Calculated properties

DFT (PBE) predicts that cubic La1 Rh1 Si1 in P213 has a calculated band gap of 0.00 eV. When it is measured, the band gap is 0 eV (cubic, a metal, no gap).
r2SCAN+rVV10 predicts that CrAsS in P213 has a formation energy of -0.62 eV per atom.
r2SCAN meta-GGA gives tetragonal Fe2 Ga1 Mn1 in P4/mmm a density of 7.78 g/cm³, an energy above competing phases of 24 meV/atom, a cohesive energy of 3.96 eV/atom and a states at Fermi level of 0.57 per eV per atom.
PET-OMat, harmonic, on a structure that the potential relaxed and DFT didn't gives tetragonal Cs2 O4 U1 in I4/mmm a lowest optical phonon at Γ (negative if imaginary) by a learned potential of 61 cm⁻¹, a highest phonon at Γ without the LO shift by a learned potential of 653 cm⁻¹, a lowest phonon among the waves that double the cell (negative if imaginary) by a learned potential of 17 cm⁻¹, a most imaginary phonon (negative, or 0 if there is none) by a learned potential of 0 cm⁻¹, a top of the phonon spectrum by a learned potential of 727 cm⁻¹ and a mean phonon frequency by a learned potential of 222 cm⁻¹.
PBEsol+DMFT at 600 K predicts that SrCoGe2O6 in P-31m (double counting: following, kelvin: 600) has a magnetic ions' share of the states at the poorer edge of the gap by DMFT, taken as 0 if there is no gap or a wide band sets it of 38 % and a mean lasting moment of the Co atoms by DMFT of 2.9 μB.
r2SCAN meta-GGA predicts that hexagonal Ni3 Pt1 in P63/mmc has a density of 12.90 g/cm³, an energy above competing phases of 33 meV/atom, a cohesive energy of 4.97 eV/atom and a states at Fermi level of 0.91 per eV per atom.
HSE06+D3 predicts that orthorhombic O2 Pb1 Pd1 in Imma has a volume of 14.6 Å³ per atom. In experiments on O2 Pb1 Pd1 (Imma), the volume is 15.05 Å³/atom (diffraction).
PBEsol+DMFT at 600 K, paramagnetic predicts that hexagonal Ag1 Fe3 O6 in P63/mcm (double counting: following, kelvin: 600) has a paramagnet's largest lasting local moment along one axis by DMFT of 4.7 μB and a largest instantaneous local moment along one axis by DMFT of 4.69 μB.
r2SCAN meta-GGA gives orthorhombic Al1 Cl2 Na1 Se1 in Ima2 a formation energy of -1.66 eV per atom.
r2SCAN+U+rVV10 predicts that Mn2CrBr2Cl4 in Pnnm has a largest atomic moment of 4.45 μB, a magnetisation of 0.00 T and a lead of parallel spins over the best other order of -25 meV per magnetic atom.
r2SCAN meta-GGA predicts that NiCd2 in P4/mmm has a magnetic moment of 0.00 μB per atom.
HSE06 hybrid DFT predicts that trigonal Li1 Lu1 Te2 in P-3m1 has a calculated band gap of 1.63 eV.
DFT (PBE) gives V2CAs in P63/mmc a formation energy of -0.55 eV per atom.
DFT (PBE) gives KCr2Cl5 in P4/mmm a lead of parallel spins over the best other order of -337 meV per magnetic atom.
r2SCAN meta-GGA predicts that famatinite In0.25Ga0.75As has a magnetic moment of 0.00 μB per atom.
r2SCAN meta-GGA gives trigonal Ba2 Ni3 in P-3m1 a density of 5.38 g/cm³, an energy above competing phases of -10 meV/atom, a cohesive energy of 3.62 eV/atom and a states at Fermi level of 0.74 per eV per atom.
r2SCAN+rVV10 predicts that trigonal Au3 K1 Se2 in P-3m1 has a formation energy of -0.41 eV per atom.
DFT (PBE) predicts that tetragonal Gd1 Ge1 Rh2 Si1 in I4mm has a density of 8.90 g/cm³, an energy above competing phases of -4 meV/atom, a cohesive energy of 5.69 eV/atom and a states at Fermi level of 0.40 per eV per atom.
DFT (PBE) gives orthorhombic B2 F7 Na1 in Cmcm a magnetic moment of 0.00 μB per atom.
r2SCAN meta-GGA gives tetragonal Be1 O6 Ta2 in P42/mnm a density of 8.30 g/cm³, an energy above competing phases of 181 meV/atom and a cohesive energy of 6.97 eV/atom.
r2SCAN meta-GGA gives tetragonal Al1 Pd3 Zn2 in P4/mmm a formation energy of -0.70 eV per atom.
r2SCAN meta-GGA predicts that L12 NbRh3 has a formation energy of -0.57 eV per atom.
r2SCAN meta-GGA predicts that tetragonal Ag1 Cu1 Zn2 in I4/mmm has a volume of 14.0 Å³ per atom.
r2SCAN+U predicts that monoclinic Fe1 O2 Zn1 in C2/m has a largest atomic moment of 3.47 μB, a magnetisation of 0.00 T and a lead of parallel spins over the best other order of -5.5 meV per magnetic atom.
r2SCAN meta-GGA predicts that Fe2Co2RhIr3 in P4/mmm has a formation energy of -0.05 eV per atom.
r2SCAN meta-GGA gives orthorhombic B2 Ni1 Zn1 Zr2 in Amm2 a density of 7.03 g/cm³, a cohesive energy of 5.63 eV/atom and a states at Fermi level of 0.35 per eV per atom.
PBEsol+DMFT at 600 K, paramagnetic gives MnSiF6 in R-3 (double counting: following, kelvin: 600) a gap of the paramagnet by DMFT of 7.5 eV, a paramagnet's largest lasting local moment along one axis by DMFT of 4.9 μB and a largest instantaneous local moment along one axis by DMFT of 4.94 μB.
r2SCAN meta-GGA predicts that hexagonal Co3 Rh1 in P63/mmc has a density of 9.97 g/cm³, an energy above competing phases of 11 meV/atom, a cohesive energy of 4.90 eV/atom and a states at Fermi level of 0.71 per eV per atom.
r2SCAN meta-GGA gives cubic As1 Ni1 S1 in P213 a volume of 15.2 Å³ per atom. Measurements on As1 Ni1 S1 (P213) find a volume of 15.28 Å³/atom (diffraction).
HSE06 hybrid DFT gives triclinic Br7 Na1 Sb1 Sc1 in P-1 a calculated band gap of 3.87 eV.
HSE06 hybrid DFT gives rhombohedral K1 N3 in R-3m a calculated least direct gap of 6.02 eV.
the learned potential PET-MAD, at its own relaxed structure and not DFT's gives hexagonal Al11 Th6 in P-62m a volume, as a learned potential alone relaxes it of 24.02 Å³ per atom, a formation energy, as a learned potential alone relaxes it of -0.392 eV per atom and an energy above rivals, as a learned potential alone relaxes it of 58 meV per atom.